PBEsol run on Sn₇Si (R3m, no. 160), (112̄0)-plane biaxial strain: +0.75% finished: calculated E_gap = 0.00 eV
HSE06 run on Nb₄VN₅ (Amm2, no. 38) finished: calculated E_gap = 0.00 eV
MS-PBEl run on pentalithium aluminate (P2/m, no. 10) finished: calculated E_gap = 5.59 eV
mTASK run on BaVNiP2 (I-4m2), +0.8% biaxial strain in the (110) plane finished: calculated E_gap = 0.00 eV
r2SCAN run on BaCaHf₂O₆ (Imm2, no. 44) finished: calculated E_gap = 4.66 eV
HISS+SOC run on LuSc2In2N5 (Imm2) finished: calculated E_gap = 2.87 eV
WC run on titanium aluminide (P4/mmm, no. 123) finished: calculated E_gap = 0.00 eV; vs expt.: TiAl (phase not stated): band gap 0 eV (metallic, no gap)
rVV10 run on Mg₂H₂O₃ (P3̄m1, no. 164), -3% uniaxial deformation along [112̄0], cell otherwise fixed finished: calculated E_gap = 3.77 eV
MS-PBEl run on CaHgBr₂ (R3̄m, no. 166) (remark: doubtful: it relaxed to a cell whose proportions differ from the given one's by over 8%) finished: calculated E_gap = 3.94 eV
HSE06 run on RbPbIrH6 (P3m1), on the lattice of KPbIrH6 finished: calculated E_gap = 2.86 eV
RS-DDH run on FeSeS (Pmn2₁, no. 31), under +0.75% shear between [010] and [001] finished: calculated E_gap = 1.19 eV
HSE06 run on Sr₂PtH₄ (I4/mmm, no. 139), (001)-plane biaxial strain: -1% finished: calculated E_gap = 1.28 eV
MGGAC run on MnPt₅ (P4/mmm, no. 123) (remark: not the ground state) finished: calculated E_gap = 0.00 eV
mTASK run on B20 ruthenium monosilicide finished: calculated E_gap = 0.35 eV; vs expt.: band gap 0.31 eV (activated resistivity)
HSEsol run on InGa₂AlO₆ (R3̄, no. 148), external pressure of 2.5 GPa finished: calculated E_gap = 4.41 eV
PBEsol+D3(BJ) run on ICl (Cmcm) (remark: doubtful: it relaxed to a cell whose proportions differ from the given one's by over 8%) finished: calculated E_gap = 1.24 eV
PBEsol run on NiAs-type barium oxide (P6₃/mmc, no. 194), (101̄0)-plane biaxial strain: -2% finished: calculated E_gap = 2.36 eV; vs expt.: unstrained BaO (rocksalt, Fm-3m): band gap 4.0 eV
LDA run on MgY₃GaSi (I4/mmm, no. 139) finished: calculated E_gap = 0.00 eV
r2SCAN run on cobalt phosphoselenide (P2₁3, no. 198) finished: calculated E_gap = 1.11 eV
BEEF-vdW run on ZnIn₂GeO₆ (P3̄m1, no. 164) finished: calculated E_gap = 0.00 eV
LDA (VWN) run on CaCd₂Zn₂Te₅ (R3m, no. 160) finished: calculated E_gap = 0.49 eV
GW (G₀W₀@r2SCAN) run on Sc₂YAl₂N₅ (R3m, no. 160) finished: calculated E_gap = 1.11 eV
GFN1-xTB (tight binding) run on W2Mo2SSe7 (P3m1) (remark: doubtful: it relaxed to a cell whose proportions differ from the given one's by over 8%) finished: calculated E_gap = 0.53 eV
HSE06 run on Zr₅VC₆ (P3̄m1, no. 164) finished: calculated E_gap = 0.00 eV
MN12-L run on cubic scandium nitride finished: calculated E_gap = 0.00 eV; vs expt.: band gap 0.9 eV
HSE06 run on aluminum (P6/mmm, no. 191) finished: calculated E_gap = 0.00 eV; vs expt.: Al (phase not stated): band gap 0 eV (a metal, no gap)
r2SCAN run on chalcopyrite AuInTe₂ finished: calculated E_gap = 0.00 eV
HSE12 run on RuIr₃ (I4/mmm, no. 139) finished: calculated E_gap = 0.00 eV
HSE06 run on Ba₂ZnO₂ClBr (I4mm, no. 107) finished: calculated E_gap = 2.83 eV
PBEsol run on AgCu (I41/amd) finished: calculated E_gap = 0.00 eV
r2SCAN+rVV10 run on ZnGeO3 (R-3), on the lattice of ZnSnO3 finished: calculated E_gap = 1.77 eV
M06-SX run on TlScF₆ (R3̄, no. 148), uniaxially strained by +1.2% along [0001] finished: calculated E_gap = 6.75 eV